Benchmark for BaRh2P2 (I4/mmm)

Superconducting temperature. Calculations give 1.4 K with anisotropic Eliashberg theory in PBEsol, 1.7 K with r2SCAN meta-GGA, 1 K with isotropic Eliashberg theory in PBEsol, 2.1 K with r2SCAN, by Allen and Dynes formula and 2.1 K with r2SCAN, by McMillan's formula. In the lab it is 1 K (by resistivity and heat capacity, on single crystals).

Lattice constant a. Calculations give 3.962 Å with DFT (PBE), 3.904 Å with DFT (PBEsol) and 3.938 Å with r2SCAN meta-GGA. In the lab it is 3.931 Å (ThCr2Si2-type tetragonal, single crystal, single-crystal X-ray diffraction).

Lattice constant c. Calculations give 12.74 Å with DFT (PBE), 12.56 Å with DFT (PBEsol) and 12.78 Å with r2SCAN meta-GGA. Experiment gives 12.574 Å (ThCr2Si2-type tetragonal, single crystal, single-crystal X-ray diffraction) and 12.576 Å (ThCr2Si2-type tetragonal, ceramic, 300 K, powder XRD).

Band gap. Calculations give 0.00 eV with LDA (VWN), 0.00 eV with HSE06 hybrid DFT, 0.00 eV with TM, 0.00 eV with vdW-DF-cx, 0.00 eV with revPBE, 0.00 eV with r2SCAN meta-GGA, 0.00 eV with DFT (PBE), 0.00 eV with r2SCAN+D3(BJ)+SOC, 0.00 eV with PBEsol+DMFT, 0.00 eV with MS2, 0.00 eV with TPSS, 0.00 eV with WC, 0.00 eV with DFT (PBEsol) and 0.00 eV with DFT-LDA. Experiment gives 0 eV (a metal, no gap).

Debye temperature. Calculations give 328.6 K with PET-OMAD-S (machine-learned potential), 331 K with r2SCAN meta-GGA and 341.7 K with DFT (PBEsol). In the lab it is 268 K (polycrystal, calorimetric, T^3 term of the specific heat).